Computed values

Crystal & Symmetry & Case & experiment & Theory & Remark & Result \\
\hline
Bi4 Cd1 Ga4 Se1 & R3m, #160 & - & - & revTPSS & - & calculated band-gap energy 0.00 eV \\
Ni1 Ru1 W2 & P4/mmm, #123 & - & - & HSE06 hybrid DFT & - & elastic stiffness constant C13 215.5 GPa; elastic stiffness constant C33 497.5 GPa; elastic stiffness constant C44 182.7 GPa; Hill-averaged Poisson ratio 0.302 \\
B4 Hf1 Zr1 & Pmmm, #47 & - & - & DFT (PBEsol) & - & calculated band-gap energy 0.00 eV \\
Mg4 Ni1 Rh1 & Cmmm, #65 & - & - & DFT (PBEsol) & - & lowest zone-center optical phonon frequency (negative if imaginary) 129.4 1/cm \\
Cd1 In1 Ir4 Si2 Sr4 & I4mm, #107 & - & - & vdW-DF3-opt1 & - & near-Fermi-level density of states (DOS, window half-width ≈ 0.4 eV) 0.425 states/eV per atom \\
Nb11Fe & Immm & - & - & SevenNet-0 (machine-learned potential) & without LO-TO splitting & highest optical phonon frequency at Γ 194 1/cm \\
Al3GaN3P & Cm & - & - & r2SCAN+D3(BJ)-ATM & - & atomic volume 12.7 Å³ per atom \\
Cu4 S4 Zr1 & I-42m, #121 & - & - & r2SCAN meta-GGA & - & formation energy from the elements -0.72 eV per atom \\
Ba1 O6 Pb1 Ti2 & Pmm2, #25 & - & - & DFT (PBEsol) & without LO-TO splitting & highest optical phonon frequency at Γ 676 1/cm \\
Sc3 Se2 Te2 & C2/m, #12 & - & - & r2SCAN meta-GGA & without LO-TO splitting & highest optical phonon frequency at Γ 259 1/cm \\
V1 W1 Zr2 & R-3m, #166 & - & - & DFT (PBEsol) & - & density ρ 9.551 g/cm^3; mean nearest-neighbor separation 2.858 angstrom; unit-cell parameter a 4.662 angstrom; c-axis lattice parameter 11.56 angstrom; mean bond length between the W site and its 8 nearest neighbours 2.867 angstrom \\
C1 Ga1 N1 Si1 & P3m1, #156 & keeping the AlSiCN lattice & - & DFT (PBEsol) & - & calculated band-gap energy 3.12 eV \\
low cristobalite (SiO2) & - & (001) biaxial strain, ε = -0.5% & unstrained SiO2 (P41212): volume 14.35 Å³/atom (diffraction) & non-SCC DFTB (tight binding) & - & atomic volume 13.4 Å³ per atom \\
Ac1 K2 Se4 Y1 & P2/m, #10 & - & - & DFT (PBEsol) & without LO-TO splitting & highest optical phonon frequency at Γ 180 1/cm \\
Rh1 W1 Zr2 & P4/mmm, #123 & - & - & HSE06 hybrid DFT & - & elastic stiffness constant C13 119.2 GPa; elastic stiffness constant C33 287.1 GPa; elastic stiffness constant C44 62.40 GPa; Hill-averaged Poisson ratio 0.362; longitudinal wave velocity of the polycrystalline aggregate 4.832 km s⁻¹; shear sound speed (polycrystalline) 2.249 km s⁻¹ \\
C1 Co2 Si2 Y2 & C2/m, #12 & P = 1.5 GPa & - & PET-OMat-S (machine-learned potential) & - & lowest zone-center optical phonon frequency (negative if imaginary) 143.1 1/cm \\